Computed values

* MoTi₅Si₄ [P4/m, No. 83]: mBEEF V/N 15 Å³ per atom
* GaAlRu₄La₄ [C2, No. 5]: r²SCAN V/N 22 Å³ per atom
* TlLi₂AsSe₃S [Cm, No. 8]: SevenNet-0 (machine-learned potential) (remark: doubtful: it relaxed to a cell whose proportions differ from the given one's by over 8%) V/N 25 Å³ per atom
* CoNiAuAgSn4 [Cm]: PBEsol V/N 19 Å³ per atom
* BaPd2Ga [Pmmn]: r²SCAN V/N 24 Å³ per atom
* Zn₆IrCa₂ [P3̄m1, No. 164]: MACE-MPA-0 (machine-learned potential) V/N 18 Å³ per atom
* Ga₆NP₃As₂ [Pm, No. 6]: PBEsol V/N 19 Å³ per atom
* In₉Rh₂ [P2₁/c, No. 14]: r²SCAN V/N 22 Å³ per atom
* PtTe [P4₂/mmc, No. 131]: r²SCAN V/N 27 Å³ per atom [measured: PtTe (P63/mmc): volume = 19.93 Å³/atom (diffraction)]
* Hg₂CdZnTe₄ [Cm, No. 8]: Stillinger-Weber (force field) V/N 32 Å³ per atom
* AuNiTi₂ [P4mm, No. 99]: SevenNet-0 (machine-learned potential) V/N 15 Å³ per atom
* Cd₃Mg₂STe₄ [Imm2, No. 44]: PBEsol V/N 32 Å³ per atom